Formula, Symmetry, System, experiment, Method, Remark, Result
AgAuCdSiS4, I-4, -, -, DFT (PBEsol), -, enthalpy of formation -0.39 eV/atom
Li2BeS2, No. 72, -, -, DFT (r2SCAN), -, direction-averaged optical dielectric constant 4.330; polarization-averaged long-wavelength refractive index 2.081
Ca2SeH2, No. 139, -, -, PET-OMAD-S (machine-learned potential), -, GH 25.18 GPa; E_VRH 66.12 GPa; elastic tensor component C11 169.5 GPa; elastic tensor component C12 11.70 GPa; elastic tensor component C13 3.83 GPa; elastic tensor component C33 154.0 GPa
YMnIr2Al, I-4m2, -, -, DFT (PBEsol), not the ground state, transverse acoustic velocity vT in polycrystalline form 1.783 km s⁻¹; θD from elastic constants 231.7 K
BaLuO2Cl, No. 99, fixed BaLaO2Cl cell, -, DFT (r2SCAN), -, nearest-neighbor distance averaged over all atoms 2.418 Å; average distance from the Lu site to its 4 nearest neighbors 2.267 Å
sodium hexachlorozirconate (Na2ZrCl6), No. 148, -, -, PET-OMAD-S+D3(BJ) (machine-learned potential), -, atomic volume 24.0 Å³ per atom
RbCO3, No. 167, (11-20) in-plane biaxial strain of -3.6%, unstrained RbCO3 (P21/c): volume 15.37 Å³/atom (diffraction), DFT (LDA), -, atomic volume 17.1 Å³ per atom
Ga5PN2Sb2, R3m, -, -, DFT (r2SCAN), -, DOS within ~0.2 eV of EF 0.192 states/eV per atom
CsYSe2, No. 166, -, -, DFT (PBEsol), -, polarization-averaged long-wavelength refractive index 2.415; birefringence Δn (ne − no) -0.207
Ba2TlNbO6, No. 225, -, -, SevenNet-l3i5 (machine-learned potential), -, incompressibility 117 GPa
ErMnNi4, No. 216, -, -, DFT (PBEsol), -, DOS within ~0.2 eV of EF 1.502 states/eV per atom; degree of spin polarisation around EF -74.93 %; max. atomic spin moment ms 3.803 μB
Sn2Hg4Se5Te, P3m1, -, -, DFT (LDA), doubtful: it includes the strain energy of another functional's geometry, enthalpy of formation -0.12 eV/atom
Y2ScInN4, No. 65, -, -, DFT (r2SCAN), -, enthalpy of formation -1.46 eV/atom
ZrTi3Si4, Cm, +2% uniaxial strain along [100], -, DFT (r2SCAN), -, largest Zr–ligand distance in the first coordination shell 2.891 Å; average transverse strain -0.504 %
Ti2Ru2CN, No. 44, -, -, DFT (PBEsol), -, "DOS within ~0.2 eV of EF 0.604 states/eV per atom; GH 99.13 GPa; E_VRH 258.2 GPa; polarization-averaged intraband plasma energy 3.797 eV; bulk resistivity × MFP, directional mean 11.26 10⁻¹⁶ Ω m²; Poisson's ratio (Hill) 0.302"
HfTi3C2N2, No. 123, -, -, SevenNet-0 (machine-learned potential), -, incompressibility 247 GPa